{"formula": "Ca4 O5 Zn1", "sg": "#166", "xc": "r²SCANh", "heat of formation [eV atom⁻¹]": -2.85}
{"formula": "HfZr3N", "sg": "Pmn21", "xc": "r2SCAN", "bulk modulus B0 [GPa]": 126}
{"formula": "Pt5Al3", "sg": "Pbam", "xc": "r2SCAN", "magnetization M [Bohr magnetons per atom]": 0.00}
{"formula": "Co4 La1 Th1", "sg": "#160", "xc": "r2SCAN", "shear modulus [GPa]": 26, "tensile modulus [GPa]": 72}
{"formula": "Li1 N3 Si2", "sg": "#36", "case": "(1 1 0) face", "xc": "r2SCAN", "surface formation energy [J/m2]": 1.86}
{"formula": "Al1 Fe8 Hf2 Nb1", "sg": "#160", "xc": "r2SCAN", "max. atomic moment [μ_B]": 2.47, "magnetization [T]": 1.07, "modulus of the electron spin polarization P(EF) [%]": 3, "E(lowest non-FM order) − E(FM) [meV per magnetic atom]": 83}
{"formula": "Ba1 Ca2 Mg1 O8 Si2", "sg": "#147", "xc": "diffusion Monte Carlo on cohesion (with LDA's fixed nodes, against r²SCAN)", "diffusion Monte Carlo correction to the cohesive energy [eV atom⁻¹]": -0.08}
{"formula": "As1 Pd1 S1", "sg": "#198", "xc": "r2SCAN", "magnetization M [Bohr magnetons per atom]": 0.00}
{"formula": "Nb4GaC2", "sg": "P63/mmc", "case": "(10-10) surface", "xc": "r2SCAN", "surface formation energy [J/m2]": 2.28}
{"formula": "H8 Sc3 Ta1", "sg": "#139", "xc": "r2SCAN", "magnetization M [Bohr magnetons per atom]": 0.00}
{"formula": "Pb1 Se2 Tl1", "sg": "#12", "xc": "r²SCAN+rVV10", "heat of formation [eV atom⁻¹]": -0.45}
{"formula": "γ-eucryptite (LiAlSiO4)", "sg": "Pc", "xc": "r2SCAN", "crystallographic density Dx [g/cm^3]": 2.60, "signed distance to the hull of all other phases (positive above) [meV per atom]": 29, "cohesive energy Ec [eV atom⁻¹]": 6.04, "experimental value": "LiAlSiO4 (eucryptite): density = 2.66 g/cm³ (specific gravity, natural mineral)"}
{"formula": "Ga9 Ru5 Sm2", "sg": "#139", "case": "(1 1 2) face", "xc": "r2SCAN", "work function [eV]": 3.49}
{"formula": "MnPt2Se6", "sg": "P-31m", "xc": "r2SCAN", "volume [A^3/atom]": 23.3}
{"formula": "Cd1 Cu1 P1", "sg": "#216", "xc": "r2SCAN", "magnetization M [Bohr magnetons per atom]": 0.00}
{"formula": "T1-Mo₅Si₃", "xc": "r2SCAN", "shear modulus [GPa]": 132, "tensile modulus [GPa]": 337, "experimental value": "shear modulus = 126 GPa (single crystal, average of single-crystal elastic constants), Young's modulus = 323 GPa (single crystal, average of single-crystal elastic constants)"}
{"formula": "Bi1 Ca1 Li1", "sg": "#62", "xc": "HSE06", "magnetization M [Bohr magnetons per atom]": 0.00}
{"formula": "Cl6 Cs2 Si1", "sg": "#225", "xc": "HSE06", "calculated Eg^dir [eV]": 4.61}
{"formula": "O9 P2 Sr2 V1", "sg": "#9", "xc": "r²SCAN+U", "remark": "the magnetic order is undecided", "magnetization M [Bohr magnetons per atom]": 0.07}
{"formula": "As2 Ba1 O8 Sr2", "sg": "#166", "xc": "AFQMC on cohesion (with the RPA's size correction)", "AFQMC cohesive energy [eV atom⁻¹]": 5.13, "fraction of the cohesive energy due to electron correlation [%]": 41.2}
{"formula": "Be1 Hg2 Te3", "sg": "#36", "case": "(1 0 0) face", "xc": "r2SCAN", "surface formation energy [J/m2]": 0.13}
{"formula": "Al2 Si1 Te1", "sg": "#122", "xc": "AFQMC on cohesion (against r²SCAN+rVV10)", "AFQMC correction to E_coh [eV atom⁻¹]": -0.09}
{"formula": "Ag1 In8 Mg2", "sg": "#123", "xc": "the RPA on formation and cohesion (on r²SCAN's orbitals)", "remark": "from fcc In", "compound formation energy from RPA total energies [eV atom⁻¹]": -0.01}
{"formula": "Fe4 Sb4 Ti5", "sg": "#160", "xc": "r2SCAN", "heat of formation [eV atom⁻¹]": -0.30}